First-principles data

crystal, space group, case, lab value, method, remark, result
CdSiTe4Tl2, I-42m, -, -, r2SCAN, -, formation energy -0.4 eV/atom
C4K3S, P-3m1, -, -, "r²SCAN+rVV10, for the best-conducting or the mean polarisation", -, photon energy at which transitions between bands give an ε2 of 1 for the best-conducting or the mean polarisation 2.83 eV; energy of the lowest plasmon for the best-conducting or the mean polarisation 1.60 eV
NaInSb2, P21, -, -, perturbation theory (r²SCAN), -, "electronic permittivity, as AMSET was given it 11.3"
In3Ni4O14Y, R-3m, -, -, r²SCAN+U, -, magnetic moment 0.0 μB/atom
Fe3Gd2Ni7 (101) surface, Cmmm, -, -, r2SCAN, -, surface energy 1.9 J/m2
FNO2 (100) surface, Cmc2_1, -, -, r²SCAN+rVV10, -, ionization potential 9.4 eV
Ga2Te5 (001) surface, C2/m, -, -, r²SCAN+rVV10, -, surface energy 0.1 J/m2
B2Dy3Er3Pb2, Pmmm, -, -, r2SCAN, 4f moments left out, magnetic moment 0.0 μB/atom
Ge3LaO13PbY3, P-3, temperature: 300, -, "Boltzmann equation in PET-MAD, on a structure that the potential relaxed and DFT didn't", -, share of the lattice thermal conductivity that is tunnelling between modes at 300 K by the Boltzmann equation in a learned potential 49.35 %; share of the heat-carrying phonons' scattering that is by four-phonon collisions at 300 K by the Boltzmann equation in a learned potential 6.1 %; free path beyond which half of the heat is carried at 300 K by the Boltzmann equation in a learned potential 3.0 nm; lattice thermal conductivity along a at 300 K by the Boltzmann equation in a learned potential 0.94 W/(m K); lattice thermal conductivity along b at 300 K by the Boltzmann equation in a learned potential 0.94 W/(m K); lattice thermal conductivity along c at 300 K by the Boltzmann equation in a learned potential 1.52 W/(m K)
AgCuSiTe3, Cc, -, -, r2SCAN, -, calculated least direct gap 0.51 eV
GaSbSe, Pnma, -, -, HSE06, -, calculated band gap 1.4 eV
PdSnTh, F-43m, -, -, r2SCAN, -, calculated least direct gap 0.66 eV
BrFSn, Pnma, -, -, r2SCAN, -, formation energy -1.6 eV/atom
DyMg2Rh3, P-3m1, -, -, r2SCAN, -, shear modulus 54.4 GPa; Young's modulus 142 GPa
Bi3Lu2Sm, P-3m1, -, -, r2SCAN, -, volume 31 Å³/atom
OSc4Y, Cmcm, -, -, r2SCAN, -, "resistivity at 300 K of a square wire 8 nm wide in r2SCAN, with any correction for spin-orbit coupling 85.9 μΩ cm; Drude lifetime of the electrons at 300 K in r2SCAN, with any correction for spin-orbit coupling 8.5 fs; phonon-limited resistivity at 77 K by Ziman's formula in r2SCAN, with any correction for spin-orbit coupling 18.01 μΩ cm; plasma energy in r2SCAN, with any correction for spin-orbit coupling 2.25 eV; rise of the phonon-limited resistivity with temperature at 300 K in r2SCAN, with any correction for spin-orbit coupling 0.364 % per K; ratio of the highest to the lowest resistivity by direction 2.11"
Ba4FN8RbZr4, P4/nmm, -, -, r2SCAN, -, density 5.52 g/cm³; energy above competing phases 93 meV/atom; cohesive energy 5.53 eV/atom
BF6NO, P1, -, -, HSE06, -, calculated least direct gap 3.91 eV
GaInTe5, I-4, "temperature: 600, bands: hse06, carriers: electrons, doping: 19", -, "strained cells' levels (r²SCAN, without spin-orbit coupling)", -, electrons' deformation potential 1.0 eV
Al2O5Si, Imm2, -, Al2O5Si (P-1): volume 9.13 Å³/atom (diffraction), r2SCAN, -, volume 9 Å³/atom
O9Pb2V3, P-3m1, -, "O9Pb2V3 (P1): volume 13.55 Å³/atom (293 K, diffraction)", r2SCAN, -, volume 12 Å³/atom
BaC2O6Zn, R-3c, -, -, HSE06, with a line 88% as strong at 251 cm⁻¹, frequency of the strongest Raman line in HSE06 115 cm⁻¹
Se2Ta, R-3m, -, "Se2Ta (P63/mmc): plasma energy 0.746 eV (along c, from the spectral weight below 2,000 cm⁻¹, by infrared reflectivity, on a single crystal)", "r²SCAN, from the optical spectrum", -, plasma energy of the free electrons 4.21 eV
Al6Ba3O16Si2, C2, temperature: 300, -, "Boltzmann equation in PET-MAD, on a structure that the potential relaxed and DFT didn't", -, share of the lattice thermal conductivity that is tunnelling between modes at 300 K by the Boltzmann equation in a learned potential 47.43 %; share of the heat-carrying phonons' scattering that is by four-phonon collisions at 300 K by the Boltzmann equation in a learned potential 14.9 %; free path beyond which half of the heat is carried at 300 K by the Boltzmann equation in a learned potential 1.5 nm; lattice thermal conductivity along a at 300 K by the Boltzmann equation in a learned potential 2.10 W/(m K); lattice thermal conductivity along b at 300 K by the Boltzmann equation in a learned potential 1.21 W/(m K); lattice thermal conductivity along c at 300 K by the Boltzmann equation in a learned potential 1.35 W/(m K)